Formula, Space group, measured, Functional, Mean atomic volume [Å³/atom]
monoclinic B2P3, "Pm, #6", -, r2SCAN+rVV10, 13.4
orthorhombic FeMgLaH5, "Imm2, #44", -, r2SCAN, 10.4
Cs2GeI2Br4, I4/mmm, -, HSEsol, 36.6
orthorhombic RuCa2H4, "Cmcm, #63", -, r2SCANh, 13.1
monoclinic Ga2Ru3W, "C2/m, #12", -, r2SCAN, 14.0
CsTaS3, Pnma, -, r2SCAN+rVV10, 28.8
Na2AgPbF8, P4, -, r2SCAN, 13.0
YCuW2O8, P-1, YCuW2O8 (P1): volume 12.59 Å³/atom (diffraction), r2SCAN, 12.9